DFT results

| formula | symmetry | case | functional | remark | highest optical phonon frequency at Γ [cm-1] | measured |
|---|---|---|---|---|---|---|
| Pd2CuAu | P4/mmm | - | hybrid DFT (HSE06) | doubtful: it relaxed to a cell whose proportions differ from the given one's by over 8%; without LO-TO splitting | 203 | - |
| Ru7Al | Fm-3m | - | hybrid DFT (HSE06) | without LO-TO splitting | 313 | - |
| 2H-MoTe2 | P63/mmc | -0.5% uniaxial strain along [1-100] | r2SCAN+rVV10 | without LO-TO splitting | 294 | unstrained MoTe2 (P63/mmc): highest zone-centre phonon 290 cm⁻¹ (micro-Raman) |
| In3SbTe2 | Immm | at 1.5 GPa | DFT (r2SCAN) | without LO-TO splitting | 134 | - |